Calculated properties

formula, symmetry, functional, remark, enthalpy of formation [eV per atom], observed
CaLaAlO4, I4mm, MACE-MPA-0 (machine-learned potential), -, -3.3, -
Nb₅SiC₆, P31m, DFT-LDA, -, -0.2, -
Cd2HfO4, Pbam, GGA-PBEsol, doubtful: it includes the strain energy of another functional's geometry, -2.1, -
Mn6AuGaC2, P4/mmm, r²SCAN, doubtful: it includes the strain energy of another functional's geometry, -0.2, -
TaNbN2, P-3m1, r2SCAN+rVV10, doubtful: it includes the strain energy of another functional's geometry, -1.4, -
HfNi3, R-3m, r2SCAN+rVV10, -, -0.5, HfNi3 (P63/mmc): formation enthalpy -200 kJ/mol
Mn₂NiAu, P4/mmm, vdW-DF2, doubtful: it includes the strain energy of another functional's geometry, -0.1, -
In4Te2SeS, P3m1, vdW-DF-C09, -, -0.4, -
ordered HgS₀.₅Se₀.₅, R3̄m, MS2, doubtful: it includes the strain energy of another functional's geometry, 0.0, -
MoSiC2, R3m, r²SCAN, doubtful: it includes the strain energy of another functional's geometry, 0.2, -
TiMo, Pm-3m, r²SCAN, -, 0.0, -
ordered Sn₀.₁₂₅Si₀.₃₇₅Ge₀.₅, P3m1, GGA-PBEsol, -, 0.1, -
Nb₂CSi, R3̄m, SCAN, doubtful: it includes the strain energy of another functional's geometry, -0.4, -
GeHfO₃, Amm2, SevenNet-0 (machine-learned potential), -, -2.5, -
Ti₃NbN₄, P4/mmm, revPBE, -, -1.6, -
Ba₃Mg₂Bi₃, P4̄m2, GGA-PBE, -, -0.5, -
Sn3SiO8, Pmm2, GGA-PBEsol, -, -1.9, -
WMoGeSi₃, P4mm, PET-OMat-S (machine-learned potential), -, -0.3, -
KLaTiO4, I4mm, r2SCAN+rVV10, doubtful: it includes the strain energy of another functional's geometry, -3.3, -
BaFe₂ZrO₆, P4/mmm, GGA-PBEsol, -, -2.1, -
TiTaAl₂, I4/mmm, GGA-PBEsol, -, -0.3, -
Li₂ZnO₂, P3̄m1, GGA-PBEsol, -, -1.7, -
PbGeSSe, Pmm2, DFT-LDA, doubtful: it includes the strain energy of another functional's geometry, -0.4, -
Y3Sc4GaN8, Pmmm, GGA-PBEsol, -, -1.6, -
Ge₂SbGaSe₅, P3m1, DFT-LDA, doubtful: it includes the strain energy of another functional's geometry, -0.3, -
Ti3TaO8, P2/m, GGA-PBE, -, -3.0, -
CoIr₃Sn₄, R3, r²SCAN, doubtful: it includes the strain energy of another functional's geometry, 0.0, -
InScB₄N₆, P3m1, MACE-MPA-0 (machine-learned potential), -, -0.5, -
PtInSn, P4/mmm, WC, doubtful: it includes the strain energy of another functional's geometry, -0.4, -
Pb2YTaF12, C222, PET-MAD-S 1.6 (machine-learned potential), -, -3.4, -
Ga₂Al₂AsSb₃, Pm, GGA-PBEsol, -, -0.1, -
ZrTiS4, P-3m1, MACE-MPA-0 (machine-learned potential), doubtful: it includes the strain energy of another functional's geometry, -1.3, -